First-principles data

| Formula | Space group | Case | Theory | Remark | Result | observed |
|---|---|---|---|---|---|---|
| Al2TeSe | R3m | - | DFT (LDA) | doubtful | mean electron effective mass 0.37 electron masses | - |
| Co3Fe | R-3m | - | CHGNet 0.3.0 (machine-learned potential) | - | volume 10.8 Å³ per atom | - |
| GeHfO4 | F-43m | - | r²SCAN+D3(BJ)-ATM | - | volume 25.1 Å³ per atom | GeHfO4 (I41/a): volume = 10.34 Å³/atom (diffraction) |
| MoRu | P-3m1 | - | DFT (r2SCAN) | - | calculated band gap 0.00 eV | Mo0.5Ru0.5 (alloy): band gap = 0 eV (a metal, no gap) |
| Y3Al2 | P4_2/mnm | - | DFT-PBE | - | volume 25.9 Å³ per atom | - |
| ZrPtSi2 | Pmn21 | +2.4% biaxial strain in the (010) plane | DFT-PBE | - | longest distance from Zr to its first shell of neighbours 3.620 Å; strain normal to the (010) plane -2.380 % | - |
| ordered Ba0.5Sr0.5ZrO3 | Pmm2 | biaxially strained by +1.5% in the (001) plane | DFT (r2SCAN) | - | strain normal to the (001) plane -0.783 % | - |
| HgInAlTe4 | I-4 | - | HSE06@PBE | - | calculated band gap 1.67 eV | - |